{"formula": "ordered Ga0.75Al0.25N", "sg": "P3m1, #156", "xc": "PBEsol+D3", "average electron effective mass [m_e]": 0.20}
{"formula": "Li2HfMoO6", "sg": "R3, #146", "case": "-0.8% biaxial strain parallel to (0001)", "xc": "PBEsol", "E(ε) − E(0) [meV per atom]": 1.509, "⟨σ_∥⟩ (tension positive) [GPa]": -2.495}
{"formula": "CdZn5O6", "sg": "Cm, #8", "case": "uniaxial [100] strain of +2%", "xc": "PBE", "maximum first-shell bond length around oxygen [Å]": 2.215, "mean strain normal to the load axis [%]": -0.720}
{"formula": "TaVC2", "sg": "R-3m, #166", "xc": "PBEsol", "DOS within ~0.2 eV of E_F [states/eV per atom]": 0.416, "mean Fermi velocity ⟨v_F⟩ [10⁵ m/s]": 4.864}
{"formula": "TiMoN2", "sg": "P63/mmc, #194", "xc": "PBEsol", "DOS within ~0.2 eV of E_F [states/eV per atom]": 0.599}
{"formula": "PbGe3Si2N8", "sg": "C2, #5", "xc": "PET-MAD-S 1.6 (machine-learned potential)", "lowest optical phonon frequency at Γ (imaginary shown as negative) [cm-1]": 98.48}
{"formula": "ordered Ta0.5Nb0.5Co3", "sg": "P-6m2, #187", "xc": "MACE-MPA-0 (machine-learned potential)", "formation enthalpy [eV/atom]": -0.2}
{"formula": "kyanite (Al2SiO5)", "sg": "P-1, #2", "case": "under 4.5 GPa pressure", "xc": "mBJ", "average electron effective mass [m_e]": 0.46}
{"formula": "PbSi5C6", "sg": "P3m1, #156", "case": "-2.4% biaxial strain parallel to (0001)", "xc": "PBE", "perpendicular strain ε_⊥ along the (0001) normal [%]": 0.622}
{"formula": "LaRu2As2", "sg": "I4/mmm, #139", "xc": "PET-OMAD-S (machine-learned potential)", "V/N [Å3/atom]": 18}
{"formula": "TiRuIrAl", "sg": "P4mm, #99", "xc": "PBEsol", "a-axis lattice constant [Å]": 3.040, "c-axis lattice parameter [Å]": 5.987, "crystal density [g/cm^3]": 11.05, "nearest-neighbor distance averaged over all atoms [Å]": 2.601, "minimum distance from Al to its nearest neighbors [Å]": 2.605, "maximum first-shell bond length around aluminum [Å]": 3.076}
{"formula": "ordered Mg0.5Zn0.5O", "sg": "Pmn21, #31", "case": "uniaxial [010] strain of +3%", "xc": "PBE+D3(BJ)", "average electron effective mass [m_e]": 0.28}
{"formula": "21R-SiC", "case": "uniaxial [0001] strain of +1.5%", "lab value": "unstrained SiC (phase not stated): electron mass = 0.6 m_e (mean value)", "xc": "PBE+D3(BJ)", "average electron effective mass [m_e]": 0.52}
{"formula": "CdZnHf4O10", "sg": "Amm2", "case": "on the lattice of CdZnGe4O10", "xc": "r²SCAN", "m_h* (harmonic average over directions) [m_e]": 1.394}
{"formula": "TiSe", "sg": "P63/mmc, #194", "case": "-1.2% biaxial strain parallel to (0001)", "lab value": "unstrained TiSe (P63/mmc): volume = 17.06 Å³/atom (diffraction)", "xc": "r²SCAN+rVV10", "V/N [Å3/atom]": 17}
{"formula": "ferroelectric LiNbO3", "sg": "R3c, #161", "xc": "LDA", "remark": "doubtful", "average electron effective mass [m_e]": 1.10}
{"formula": "Hf2SnSiO8", "sg": "I-4m2, #119", "case": "-3% biaxial strain parallel to (110)", "xc": "PET-OMAD-S (machine-learned potential)", "V/N [Å3/atom]": 12}
{"formula": "MgCuO2", "sg": "Ama2, #40", "xc": "PBE", "DOS within ~0.4 eV of E_F [states/eV per atom]": 0.585, "spin polarization ratio near the Fermi energy [%]": -51.85, "maximum site-projected spin moment [μB]": 0.564}
{"formula": "WMoSe2Te2", "sg": "P3m1, #156", "case": "uniaxially strained by -2.4% along [1-100], zero transverse strain", "xc": "PBE+D3(BJ)", "nearest-neighbor distance averaged over all atoms [Å]": 2.582, "minimum distance from Te to its nearest neighbors [Å]": 2.692, "maximum first-shell bond length around tellurium [Å]": 2.714}
{"formula": "ZrTaSiGe", "sg": "Pmm2, #25", "xc": "LDA", "formation enthalpy [eV/atom]": -0.4}
{"formula": "Pb2Hg2SeTe3", "sg": "Cm, #8", "case": "uniaxial [010] strain of +2.4%", "xc": "SevenNet-0 (machine-learned potential)", "E(ε) − E(0) [meV per atom]": 1.201, "uniaxial stress (tension positive) [GPa]": 0.444}
{"formula": "ordered Cs0.75Rb1.25O", "sg": "R3m, #160", "xc": "r²SCAN", "remark": "doubtful: it includes the strain energy of another functional's geometry", "formation enthalpy [eV/atom]": -1.1}
{"formula": "IrAl3", "sg": "P63/mmc", "xc": "PBEsol", "DOS within ~0.2 eV of E_F [states/eV per atom]": 0.240}
{"formula": "PdAuSn2", "sg": "P-3m1, #164", "xc": "rSCAN", "DOS within ~0.2 eV of E_F [states/eV per atom]": 0.350, "mean Fermi velocity ⟨v_F⟩ [10⁵ m/s]": 9.667}